At the Boltzmann equation in r²SCAN level, ZnAl4ON4 in P63mc shows a share of the lattice thermal conductivity that is tunnelling between modes at 300 K by the Boltzmann equation in r2SCAN of 0.00 %, a ratio of the best direction's lattice thermal conductivity to the worst's at 300 K by the Boltzmann equation in r2SCAN of 2.38, a lattice thermal conductivity in its worst direction at 300 K by the Boltzmann equation in r2SCAN of 35.74 W/(m K), a mean width of the phonons, as a share of their frequency, at 300 K by the Boltzmann equation in r2SCAN of 0.40 %, a mean lattice thermal conductivity at 300 K by the Boltzmann equation in r2SCAN of 68.63 W/(m K) and a lattice thermal conductivity in r2SCAN at 300 K in grains of 20 nm of 15.4 W/(m K).

At the Boltzmann equation in r²SCAN+rVV10 level, 2H-molybdenum ditelluride in P6_3/mmc, #194 shows a share of the lattice thermal conductivity that is tunnelling between modes at 300 K by the Boltzmann equation in r2SCAN of 0.13 %, a ratio of the best direction's lattice thermal conductivity to the worst's at 300 K by the Boltzmann equation in r2SCAN of 10.85, a lattice thermal conductivity in its worst direction at 300 K by the Boltzmann equation in r2SCAN of 2.41 W/(m K), a mean width of the phonons, as a share of their frequency, at 300 K by the Boltzmann equation in r2SCAN of 0.39 % and a mean lattice thermal conductivity at 300 K by the Boltzmann equation in r2SCAN of 18.23 W/(m K). In experiments on it, the thermal conductivity is 2.5 W/(m K) (single crystal, along c, 300 K, TDTR).

At the Boltzmann equation in r²SCAN level, BaCaMgWN4 in P21/c shows a share of the lattice thermal conductivity that is tunnelling between modes at 300 K by the Boltzmann equation in r2SCAN of 9.21 %, a ratio of the best direction's lattice thermal conductivity to the worst's at 300 K by the Boltzmann equation in r2SCAN of 1.64, a lattice thermal conductivity in its worst direction at 300 K by the Boltzmann equation in r2SCAN of 3.02 W/(m K), a mean width of the phonons, as a share of their frequency, in r2SCAN at 300 K of 2.0 % and a mean lattice thermal conductivity at 300 K by the Boltzmann equation in r2SCAN of 3.88 W/(m K).

According to Boltzmann equation in r²SCAN+rVV10, magnesium polonide in P6_3mc, #186 has a share of the lattice thermal conductivity that is tunnelling between modes at 300 K by the Boltzmann equation in r2SCAN of 0.82 %, a ratio of the best direction's lattice thermal conductivity to the worst's at 300 K by the Boltzmann equation in r2SCAN of 1.19, a lattice thermal conductivity in its worst direction at 300 K by the Boltzmann equation in r2SCAN of 5.32 W/(m K), a mean width of the phonons, as a share of their frequency, at 300 K by the Boltzmann equation in r2SCAN of 2.33 % and a mean lattice thermal conductivity at 300 K by the Boltzmann equation in r2SCAN of 5.65 W/(m K).

At the Boltzmann equation in r²SCAN level, Ga2PSb in I-42d, #122 shows a share of the lattice thermal conductivity that is tunnelling between modes at 300 K by the Boltzmann equation in r2SCAN of 0.50 %, a ratio of the best direction's lattice thermal conductivity to the worst's at 300 K by the Boltzmann equation in r2SCAN of 1.12, a lattice thermal conductivity in its worst direction at 300 K by the Boltzmann equation in r2SCAN of 25.44 W/(m K), a mean width of the phonons, as a share of their frequency, in r2SCAN at 300 K of 0.5 % and a mean lattice thermal conductivity at 300 K by the Boltzmann equation in r2SCAN of 27.52 W/(m K).

At the Boltzmann equation in r²SCAN level, BiCsSn in Cmc2_1, #36 shows a share of the lattice thermal conductivity that is tunnelling between modes at 300 K by the Boltzmann equation in r2SCAN of 23.31 %, a ratio of the best direction's lattice thermal conductivity to the worst's at 300 K by the Boltzmann equation in r2SCAN of 1.40, a lattice thermal conductivity in its worst direction at 300 K by the Boltzmann equation in r2SCAN of 0.17 W/(m K), a mean width of the phonons, as a share of their frequency, at 300 K by the Boltzmann equation in r2SCAN of 5.34 % and a mean lattice thermal conductivity in r2SCAN at 300 K of 0.20 W/(m K).

At the Boltzmann equation in r²SCAN+rVV10 level, CdMg3Se4 in P-43m, #215 shows a share of the lattice thermal conductivity that is tunnelling between modes at 300 K by the Boltzmann equation in r2SCAN of 1.50 %, a ratio of the best direction's lattice thermal conductivity to the worst's at 300 K by the Boltzmann equation in r2SCAN of 1.00, a lattice thermal conductivity in its worst direction at 300 K by the Boltzmann equation in r2SCAN of 8.50 W/(m K), a mean width of the phonons, as a share of their frequency, at 300 K by the Boltzmann equation in r2SCAN of 0.84 % and a mean lattice thermal conductivity in r2SCAN with dispersion forces at 300 K of 8.5 W/(m K).

At the Boltzmann equation in r²SCAN level, AlMnSi in I4mm, #107 shows a share of the lattice thermal conductivity that is tunnelling between modes at 300 K by the Boltzmann equation in r2SCAN of 0.00 %, a ratio of the best direction's lattice thermal conductivity to the worst's at 300 K by the Boltzmann equation in r2SCAN of 1.16, a lattice thermal conductivity in its worst direction at 300 K by the Boltzmann equation in r2SCAN of 32.17 W/(m K), a mean width of the phonons, as a share of their frequency, at 300 K by the Boltzmann equation in r2SCAN of 0.50 %, a mean lattice thermal conductivity at 300 K by the Boltzmann equation in r2SCAN of 35.64 W/(m K) and a mean lattice thermal conductivity in r2SCAN at 300 K in grains of 20 nm of 14.2 W/(m K).

According to Boltzmann equation in r²SCAN+rVV10, Cl2MgP2Si2 in R-3m, #166 has a share of the lattice thermal conductivity that is tunnelling between modes at 300 K by the Boltzmann equation in r2SCAN of 1.00 %, a mean width of the phonons, as a share of their frequency, in r2SCAN with dispersion forces at 300 K of 1.1 % and a mean lattice thermal conductivity at 300 K by the Boltzmann equation in r2SCAN of 28.19 W/(m K).

At the Boltzmann equation in r²SCAN+rVV10 level, Ge4TeSe3 in R3m shows a share of the lattice thermal conductivity that is tunnelling between modes at 300 K by the Boltzmann equation in r2SCAN of 9.00 %, a ratio of the best direction's lattice thermal conductivity to the worst's at 300 K by the Boltzmann equation in r2SCAN of 1.43, a lattice thermal conductivity in its worst direction at 300 K by the Boltzmann equation in r2SCAN of 1.72 W/(m K), a mean width of the phonons, as a share of their frequency, at 300 K by the Boltzmann equation in r2SCAN of 2.80 % and a mean lattice thermal conductivity in r2SCAN with dispersion forces at 300 K of 2.2 W/(m K).

According to Boltzmann equation in r²SCAN+rVV10, BrCl4IPr2 in Pm, #6 has a share of the lattice thermal conductivity that is tunnelling between modes at 300 K by the Boltzmann equation in r2SCAN of 8.78 %, a ratio of the lattice thermal conductivity in r2SCAN with dispersion forces at 300 K in the best direction to that in the worst of 1.9, a lattice thermal conductivity in r2SCAN with dispersion forces at 300 K in the worst direction of 1.06 W/(m K), a mean width of the phonons, as a share of their frequency, in r2SCAN with dispersion forces at 300 K of 2.7 % and a mean lattice thermal conductivity at 300 K by the Boltzmann equation in r2SCAN of 1.47 W/(m K).

At the Boltzmann equation in r²SCAN level, diamond cubic Si in Fd-3m shows a share of the lattice thermal conductivity that is tunnelling between modes at 300 K by the Boltzmann equation in r2SCAN of 0.53 %, a ratio of the best direction's lattice thermal conductivity to the worst's at 300 K by the Boltzmann equation in r2SCAN of 1.00, a lattice thermal conductivity in its worst direction at 300 K by the Boltzmann equation in r2SCAN of 159.73 W/(m K), a mean width of the phonons, as a share of their frequency, in r2SCAN at 300 K of 0.3 % and a mean lattice thermal conductivity at 300 K by the Boltzmann equation in r2SCAN of 159.73 W/(m K). As measured, it has a thermal conductivity of 150 W/(m K) (bulk).

According to Boltzmann equation in r²SCAN, CdCs4Ga12P4Sb6 in Cm, #8 has a share of the lattice thermal conductivity that is tunnelling between modes at 300 K by the Boltzmann equation in r2SCAN of 3.79 %, a ratio of the best direction's lattice thermal conductivity to the worst's at 300 K by the Boltzmann equation in r2SCAN of 1.11, a lattice thermal conductivity in its worst direction at 300 K by the Boltzmann equation in r2SCAN of 3.26 W/(m K), a mean width of the phonons, as a share of their frequency, at 300 K by the Boltzmann equation in r2SCAN of 1.19 % and a mean lattice thermal conductivity at 300 K by the Boltzmann equation in r2SCAN of 3.47 W/(m K).

According to Boltzmann equation in r²SCAN, LuSc5Te10Tl2 in C2/m, #12 has a share of the lattice thermal conductivity that is tunnelling between modes at 300 K by the Boltzmann equation in r2SCAN of 36.84 %, a ratio of the best direction's lattice thermal conductivity to the worst's at 300 K by the Boltzmann equation in r2SCAN of 2.58, a lattice thermal conductivity in its worst direction at 300 K by the Boltzmann equation in r2SCAN of 0.25 W/(m K), a mean width of the phonons, as a share of their frequency, at 300 K by the Boltzmann equation in r2SCAN of 4.91 % and a mean lattice thermal conductivity in r2SCAN at 300 K of 0.41 W/(m K).

According to Boltzmann equation in r²SCAN+rVV10, CdCsRbSnTe4 in I222, #23 has a share of the lattice thermal conductivity that is tunnelling between modes at 300 K by the Boltzmann equation in r2SCAN of 8.61 %, a ratio of the best direction's lattice thermal conductivity to the worst's at 300 K by the Boltzmann equation in r2SCAN of 1.89, a lattice thermal conductivity in its worst direction at 300 K by the Boltzmann equation in r2SCAN of 0.64 W/(m K), a mean width of the phonons, as a share of their frequency, at 300 K by the Boltzmann equation in r2SCAN of 2.63 % and a mean lattice thermal conductivity in r2SCAN with dispersion forces at 300 K of 0.84 W/(m K).

At the Boltzmann equation in r²SCAN+rVV10 level, P4Sn2TeZn3 in Cmc2_1, #36 shows a share of the lattice thermal conductivity that is tunnelling between modes at 300 K by the Boltzmann equation in r2SCAN of 1.00 % and a mean width of the phonons, as a share of their frequency, at 300 K by the Boltzmann equation in r2SCAN of 0.40 %.